Simulation summary

Formula, Space group, Case, Method, Remark, Result, measured
orthorhombic In₂GaAlAs₄, #25, (010)-plane biaxial strain: +3.6%, CHGNet 0.3.0 (machine-learned potential), -, volume 27.1 Å³/atom, -
orthorhombic TiVSi₂, #25, -, DFT (PBE), -, formation energy -0.41 eV/atom, -
ZnMnO3, I4/mcm, -, PET-OMat-S (machine-learned potential), -, volume 10.0 Å³/atom, -
monoclinic MgHgTe₁₀, #12, -, optB88-vdW, -, density of states within about 0.4 eV of the Fermi level 0.327 states/eV per atom, -
hexagonal TiCoGe, #189, (0001)-plane biaxial strain: +1.5%, DFT (PBEsol), -, net magnetic moment 0.06 μB/atom, -
trigonal Ga₄Te₂SeS, #156, "P3m1 ordered phase, 25% dissimilar pairs", PBE+D3(BJ), -, volume 26.4 Å³/atom, -
NbReS2Se2, P-6m2, -, DFT (PBEsol), -, density of states within about 0.2 eV of the Fermi level 0.742 states/eV per atom, -
zinc-blende GaAs, F-43m, +1.2% biaxial strain in the (110) plane, DFT (r2SCAN), -, theoretical band gap 0.72 eV, "unstrained GaAs (sphalerite, F-43m): band gap 1.43 eV (at Γ)"
cubic Mg₄TiN₄, #215, at the lattice parameters of Mg₄ZrN₄, DFT (PBE), -, mean distance to the nearest neighbour 2.126 Å; mean distance from the Ti site to its 4 nearest neighbours 2.099 Å, -
tetragonal V₂O₅, #139, -, LDA+U, -, density of states within about 0.2 eV of the Fermi level 0.290 states/eV per atom, -
orthorhombic CsPbBr3, Pnma, -, DFT-LDA, -, theoretical band gap 2.66 eV, -
WReSSe₃, -, "nanosheet, isotropic in-plane strain of -1.5%", WC, doubtful, work function 4.32 eV, -
orthorhombic Mn₂InB₂, #65, at the lattice parameters of Mn₂AlB₂, DFT (PBEsol), -, mean distance to the nearest neighbour 1.956 Å; mean distance from the In site to its 2 nearest neighbours 2.299 Å, -
orthorhombic Pb₂Si₂Ge₃C, #42, at the lattice parameters of Sn₂Si₂Ge₃C, DFT (PBE), -, density of states at the Fermi level 0.141 states/eV per atom, -
trigonal SnHfS₄, #156, -, PBE+D3(BJ), -, mean electron effective mass 0.57 m_e, -
tetragonal LaFeAl₂O₆, #121, -, DFT (PBEsol), not the ground state, lowest optical phonon at the zone centre (negative if imaginary) -226.2 cm⁻¹, -
orthorhombic Nb₂RuIrO₈, #65, +3% [010] uniaxial strain, SevenNet-0 (machine-learned potential), -, "energy relative to the unstrained cell 8.750 meV/atom; uniaxial stress, positive in tension 7.888 GPa", -
Sc3YGaN5, R3m, -, WC, doubtful: the gap is so narrow that the bands may be inverted, hole mass (harmonic mean over directions) 0.574 m_e, -
MgScS2I, I-4m2, -1.5% biaxial strain in the (001) plane, BLYP, -, "energy relative to the unstrained cell 2.200 meV/atom; mean in-plane stress, positive in tension -0.798 GPa", -
orthorhombic Ag₂Na₂Cl₃Br, #25, "+2.4% biaxial strain in (001), no Poisson relaxation", PBEsol+D3(BJ), -, theoretical smallest direct gap 2.046 eV, -
orthorhombic AgAlSeS, #24, -, DFT (PBEsol), without LO-TO splitting, highest zone-center phonon frequency 420 cm-1, -
rhombohedral Li₂IrWO₆, #148, -, DFT (PBE), -, net magnetic moment 0.10 μB/atom, -
YScGaN3, P3m1, +2% uniaxial strain along [11-20], DFT (PBEsol), doubtful, mean electron effective mass 0.34 m_e, -
theta-Al₂Cu, #140, at 6 gigapascals, DFT (PBEsol), -, volume 13.8 Å³/atom, Al2Cu (I4/mcm) at ambient pressure: volume 14.96 Å³/atom (diffraction)